| Compound | Symmetry | Theory | Average volume per atom [Å3/atom] | experimental value |
|---|---|---|---|---|
| orthorhombic BaCuScS3 | No. 63 | DFT (r2SCAN) | 21 | - |
| monoclinic Cd3TeS2 | No. 9 | DFT (r2SCAN) | 28 | - |
| orthorhombic K2TiTeS2 | No. 63 | r2SCAN+rVV10 | 28 | - |
| cubic TiOS | No. 198 | DFT (r2SCAN) | 13 | - |
| rhombohedral LaGaTe2 | No. 166 | DFT (r2SCAN) | 35 | - |
| monoclinic ordered MgSnAs1.5P0.5 | No. 5 | DFT (r2SCAN) | 27 | - |
| Ir6Al2B | Fm-3m | DFT (r2SCAN) | 14 | - |
| cubic AgCdSb | No. 216 | r2SCAN+rVV10 | 24 | - |
| orthorhombic Co3V2O8 | No. 64 | r2SCAN+U | 11 | volume 11.07 Å³/atom (diffraction) |
| rhombohedral In3GeO6 | No. 148 | DFT (r2SCAN) | 13 | - |
| tetragonal VWNi6 | No. 123 | DFT (r2SCAN) | 11 | - |
| monoclinic NdBi3S6 | No. 11 | r2SCAN+rVV10 | 26 | - |
| hexagonal SrP | No. 189 | DFT (r2SCAN) | 28 | volume 28.14 Å³/atom (diffraction) |
| rhombohedral Bi6IrO12 | No. 148 | DFT (r2SCAN) | 15 | - |
| orthorhombic Ac4P3S | No. 65 | DFT (r2SCAN) | 31 | - |
| tetragonal ordered AlSb0.5P0.5 | No. 115 | hybrid DFT (HSE06) | 25 | - |
| PtAsP | P213 | r2SCAN+rVV10 | 17 | - |
| A15 V3Au | - | DFT (r2SCAN) | 15 | V3Au (Pm-3m): volume 15.57 Å³/atom (diffraction) |
| In2Se3 | P-3m1 | HSE06+D3 | 25 | In2Se3 (R-3m): volume 27.85 Å³/atom (diffraction) |
| orthorhombic Y3HgSe2 | No. 71 | DFT (r2SCAN) | 25 | - |
| inverse perovskite Sr3SnO | - | DFT (r2SCAN) | 27 | - |
| orthorhombic CaLaGe2 | No. 38 | DFT (r2SCAN) | 26 | - |
| Sr3GeO5 | P4/ncc | r2SCAN0 | 15 | - |
| Ti9O2N4 | P-3c1 | DFT (r2SCAN) | 11 | - |
| trigonal MgZn2P2 | No. 164 | hybrid DFT (HSE06) | 17 | - |
| Mg5Pd2In4 | P21/c | DFT (r2SCAN) | 21 | - |
| hexagonal Sr2Ga3Sn | No. 191 | DFT (r2SCAN) | 27 | - |
| m-HfO2 | - | PBE0 | 12 | volume 11.53 Å³/atom (diffraction) |
| orthorhombic ordered Hg0.25Zn0.75Te | No. 31 | DFT (r2SCAN) | 30 | - |
| triclinic Al2SnO5 | No. 2 | DFT (r2SCAN) | 11 | - |
| monoclinic Ba2YAs3 | No. 12 | DFT (r2SCAN) | 33 | - |
| tetragonal Rb2CdGeTe4 | No. 121 | r2SCAN+rVV10 | 35 | - |